DFT results

formula & space group & expt. & functional & cell volume per atom [Å³/atom] \\
\hline
RbK2Bi intermetallic & Fm-3m, No. 225 & - & r²SCAN+rVV10 & 39.7 \\
tetragonal BaTiO$_{3}$ & - & volume = 12.86 Å³/atom (diffraction) & r²SCAN & 13.0 \\
wurtzite ZnS & #186 & volume = 19.81 Å³/atom (diffraction) & r²SCAN & 19.6 \\
cubic potassium palladium fluoride KPdF$_{3}$ & #221 & - & r²SCAN & 15.5 \\